crystal  space group  case  observed  theory  remark  result
tetragonal Sn4S5  I4/m  -  -  r2SCAN+rVV10  -  modulus of elasticity in shear 22 GPa; Young's modulus 59 GPa
TbCu2In  Fm-3m  (111) surface  -  r2SCAN+rVV10  -  specific surface energy 1.60 J/m²
orthorhombic MnIn6Bi2  Amm2  -  -  r2SCAN+rVV10  -  calculated density 8.15 g/cm3; decomposition energy (negative if stable) 83 meV per atom; E_coh 2.65 eV per atom; density of states at the Fermi level 0.47 per eV per atom
trigonal Rb2Tl4O7  P-31m  -  -  Meep, on r2SCAN+rVV10 with the gap of HSE06  -  efficiency of one zone of a flat lens at a wavelength of 633 nm 22.7 %
VP2O7  P21  -  -  r2SCAN+U  -  modulus of elasticity in shear 42 GPa; Young's modulus 105 GPa
hexagonal Zr6CoBi2  P-62m  -  -  r2SCAN  -  ΔHf -0.40 eV per atom
monoclinic Ge2SbTe4  C2/m  -  -  r2SCAN+rVV10  -  mean atomic volume 30.1 Å³ per atom
monoclinic GeMo2O8  P2/c  -  -  Boltzmann equation in the hybrid HSE06  -  HSE06 coherence fraction κC/(κP + κC) at 300 K 7.64 %; lattice thermal conductivity anisotropy ratio κ_max/κ_min at 300 K (BTE, HSE06) 1.45; lowest principal lattice thermal conductivity (LTC) at 300 K from an HSE06 phonon BTE calculation 5.39 W m-1 K-1; mean phonon Γ/ω (HSE06, 300 K) 1.8 %; orientationally averaged κph at T = 300 K from the BTE with HSE06 force constants 6.46 W m-1 K-1
alpha-WB  I41/amd  -  -  r2SCAN  -  vF (rms) 7.06 10⁵ m/s; ωp,a 6.31 eV; plasma frequency ωp along b 6.31 eV; intraband plasma frequency for c-axis polarisation 4.98 eV
Cu2MgSiSe4  Pmn21  (110) surface  -  r2SCAN+rVV10  -  specific surface energy 0.42 J/m²
tetragonal La5GaSn2  I4/mcm  -  -  r2SCAN  -  calculated density 6.38 g/cm3; decomposition energy (negative if stable) 5 meV per atom; E_coh 4.37 eV per atom; density of states at the Fermi level 0.79 per eV per atom
rhombohedral Mn3CrSe6  R-3  -  -  r2SCAN  -  calculated density 5.43 g/cm3; decomposition energy (negative if stable) 43 meV per atom; E_coh 3.60 eV per atom; density of states at the Fermi level 0.36 per eV per atom
orthorhombic BaSr2O3  Immm  -  -  HSE06  -  ΔHf -2.67 eV per atom
Ho2CuS  Cmcm  -  -  HSE06  4f levels left out  calculated bandgap 0.00 eV
Sc2HfTiSn2  P-4m2  -  -  r2SCAN  -  calculated density 6.82 g/cm3; decomposition energy (negative if stable) 4 meV per atom; E_coh 4.84 eV per atom; density of states at the Fermi level 0.60 per eV per atom
cubic CaCu3Fe2Sb2O12  Pn-3  (100) face  -  r2SCAN+U+rVV10  -  ionization energy 4.97 eV
monoclinic B2F4  P21/c  (11-2) face  -  r2SCAN+rVV10  -  specific surface energy 0.16 J/m²
orthorhombic Na2MnCl4  Pbam  -  -  r2SCAN  -  calculated bandgap 3.63 eV
orthorhombic Ag6ZnSn  Amm2  -  -  r2SCAN  -  Drude plasma frequency calculated with r2SCAN 7.26 eV; r2SCAN resistivity of a square wire of width 8 nm at 300 K 16.6 μΩ cm; Ziman resistivity ρe-ph at T = 77 K (r²SCAN) 1.88 μΩ cm; electron transport lifetime τtr at 300 K (Drude model, r2SCAN) 10.6 fs; phonon-limited temperature coefficient of resistivity α (r2SCAN, 300 K) 0.342 % per K; r2SCAN electrical resistivity anisotropy ratio (max/min) 1.32
Ag3VO4  C2/c  temperature: 900, bands: hse06, doping: 19  -  Boltzmann transport at a constant relaxation time (r2SCAN's bands fitted to HSE06's, with spin-orbit coupling)  -  Seebeck coefficient at 900 K and an electron concentration of 10¹⁹ cm⁻³ in the constant relaxation time approximation -501 μV/K; electron inertial (conductivity) effective mass at 900 K for n = 10¹⁹ cm⁻³ 1.41 m_0; Fermi surface complexity factor at an electron concentration of 10¹⁹ cm⁻³ and 900 K 1.2; power factor S²σ at optimal electron doping at 900 K for a relaxation time of 10 fs 28.0 μW/(cm K²); (S²σ)_max for electron doping along the highest-PF axis (CRTA, τ = 10 fs, T = 900 K) 40.0 μW/(cm K²); ratio of the maximum n-type power factor along the best axis to the worst-axis power factor at the same carrier concentration and 900 K 1.9
monoclinic Ti4ON  P2/m  -  -  r2SCAN  -  ΔHf -1.71 eV per atom
rhombohedral Sc2O3  R-3c  -  -  r2SCAN  -  lattice thermal conductivity along the most conductive direction at 300 K (BTE, r2SCAN) 15.52 W m-1 K-1
monoclinic SnGe2O6  C2/c  (100) face  -  r2SCAN+rVV10  -  specific surface energy 1.03 J/m²
chalcopyrite BeSnAs2  I-42d  -  -  r2SCAN  -  lattice thermal conductivity along the a axis at 300 K from the Boltzmann transport equation with r2SCAN 26.69 W m-1 K-1; lattice contribution to the thermal conductivity along b at 300 K (Boltzmann transport, r2SCAN meta-GGA) 26.69 W m-1 K-1; lattice thermal conductivity κL in the c direction at 300 K from the phonon BTE with the r2SCAN functional 24.05 W m-1 K-1; phonon mean free path at 50% cumulative lattice thermal conductivity at 300 K (BTE, r2SCAN) 237.0 nm; Tr(κL)/3 of the isotopically pure material at 300 K (BTE, r2SCAN functional) 27.64 W m-1 K-1; 4-phonon to total scattering rate ratio for heat-carrying modes (phonon BTE, r2SCAN, 300 K) 7.5 %
rhombohedral GaS  R-3m  -  GaS (3-layer polytype, R-3m): band gap = 2.55 eV (film, room-temperature photoluminescence)  G0W0 with spin-orbit coupling  -  calculated bandgap 2.65 eV
Pt2AlO6  Pnnm  -  -  r2SCAN  -  calculated density 9.11 g/cm3; decomposition energy (negative if stable) 60 meV per atom; E_coh 4.83 eV per atom; density of states at the Fermi level 0.41 per eV per atom
orthorhombic PbIn2Te2Se2  Cccm  (023) face  -  r2SCAN+rVV10  -  specific surface energy 0.34 J/m²
trigonal Ca5Ta4O15  P-3c1  (0001) face  -  r2SCAN  -  specific surface energy 0.94 J/m²
monoclinic SrLaMgTaO6  P21  -  -  HSE06  -  calculated bandgap 5.94 eV
rhombohedral YAlCO  R-3m  -  -  a calculation of effective masses (r2SCAN on HSE06's structure, without spin-orbit coupling)  -  conduction-band density of states effective mass 1.53 m_0; m*_DOS,h 1.81 m_0; avg. mh* 0.62 m_0; smallest splitting between the lowest and next conduction bands near the conduction band minimum 1.69 eV; electron effective mass in the lightest direction 0.29 m_0; heaviest principal electron mass 3.48 m_0
orthorhombic YPS  Pnma  (001) face  -  r2SCAN+rVV10  -  ionization energy 5.72 eV
cubic Sr3Nb4O12  Im-3m  (310) face  -  r2SCAN  -  specific surface energy 1.31 J/m²